DFT results

We ran LDA on HfRuB (space group P-62m, hexagonal) and found that its volume is 12.5 Å³/atom.

When AuYS2 (space group P3m1, trigonal) is calculated with PBE, the volume is 24.7 Å³/atom.

We ran EAM (force field) on Fe3Co2Pd (space group Cmmm, orthorhombic) (remark: doubtful: it relaxed to a cell whose proportions differ from the given one's by over 8%) and found that its volume is 11.9 Å³/atom.

When GeSi5P7N (space group Pm, monoclinic) is calculated with PET-OMat-S (machine-learned potential), the volume is 21.3 Å³/atom.

We ran PBEsol on Ge5C3 (space group P-43m, cubic) and found that its volume is 14.5 Å³/atom.

We ran PET-OMat-S (machine-learned potential) on ordered Ga0.5Al0.5As (space group P3m1, trigonal) and found that its volume is 23.7 Å³/atom.

We ran CHGNet 0.3.0 (machine-learned potential) on PrAg2Si2 (space group I4/mmm, tetragonal) and found that its volume is 19.7 Å³/atom. As measured, PrAg2Si2 (I4/mmm) has a volume of 19.15 Å³/atom (diffraction).

We ran PBE on ordered CsAuI1.5Br1.5 (space group Fmm2, orthorhombic) and found that its volume is 41.1 Å³/atom.

When InGa3SbP3 (space group R3m) is calculated with MACE-MPA-0 (machine-learned potential), the volume is 24.4 Å³/atom.

We ran SevenNet-l3i5+D3(BJ) (machine-learned potential) on ordered Mg0.75Zn0.25O (space group Pm-3m, cubic) and found that its volume is 9.5 Å³/atom.

When ScZr3Si4 (space group Imm2, orthorhombic) is calculated with WC, the volume is 17.4 Å³/atom.

When Al5In2GaAs8 (space group I-4m2) is calculated with PET-MAD-S 1.6 (machine-learned potential), the volume is 24.2 Å³/atom.

When PdAu (space group P4/nmm, tetragonal) is calculated with PBE, the volume is 16.6 Å³/atom.

We ran PET-OMAD-S (machine-learned potential) on hcp Lu and found that its volume is 27.0 Å³/atom. Experiment gives it a volume of 29.69 Å³/atom (diffraction).

When Zn2C (space group P42/mnm) is calculated with PET-MAD-S 1.6 (machine-learned potential), the volume is 12.4 Å³/atom.

We ran PBE on Co2NiSi6 (space group I4/mmm) and found that its volume is 12.9 Å³/atom.